Calculated properties

We ran MS2 on cubic SrTiO3 in Pm-3m (+1.6% biaxial strain in the (110) plane) and found that its mean atomic volume is 12 Å^3/atom. Experimentally, unstrained SrTiO3 (Pm-3m) has a volume of 11.91 Å³/atom (diffraction). We ran DFT (r2SCAN) on tetragonal BaTiO3 in P4mm (+1.6% biaxial strain in the (110) plane) and found that its mean atomic volume is 13 Å^3/atom. Measurements on unstrained BaTiO3 (P4mm) find a volume of 12.85 Å³/atom (diffraction). We ran revTPSS on Pb4SSe3 in P4/mmm and found that its mean atomic volume is 28 Å^3/atom. When TlNiPO₄ in C2/c is calculated with PBE+U, the mean atomic volume is 15 Å^3/atom. When PdNi₃GeSi in Pmma (pressure: 6 GPa) is calculated with PET-OMat-S (machine-learned potential), the mean atomic volume is 12 Å^3/atom. We ran PET-MAD-S 1.6 (machine-learned potential) on ordered Sn₁.₅Ge₁.₅N₄ in Pm and found that its mean atomic volume is 14 Å^3/atom. When fluorite-type LaH₂ in Fm3̄m is calculated with PBEsol+SOC, the mean atomic volume is 15 Å^3/atom. In the lab, it shows a volume of 15.00 Å³/atom (diffraction). We ran MACE-MPA-0 (machine-learned potential) on alpha-cristobalite-like CO2 in P41212 (at 4 GPa) and found that its mean atomic volume is 8 Å^3/atom. In experiments on CO2 (Pa-3) at ambient pressure, the volume is 14.82 Å³/atom (150 K, diffraction). We ran DFT (LDA) on SbGa2N3 in P3m1 and found that its mean atomic volume is 13 Å^3/atom. We ran PET-OMat-S (machine-learned potential) on RuCo₃GeSi₃ in R3 (-0.8% strain applied along the [112̄0] axis) and found that its mean atomic volume is 12 Å^3/atom. We ran PBE+D3(BJ) on BiSbTe4 in Pmn21 and found that its mean atomic volume is 31 Å^3/atom. When alpha-quartz SiO₂ in P3₁21 ((0001) in-plane biaxial strain of +0.75%) is calculated with DFT (PBE), the mean atomic volume is 14 Å^3/atom. Experimentally, unstrained SiO2 (P3121) has a volume of 12.56 Å³/atom (diffraction).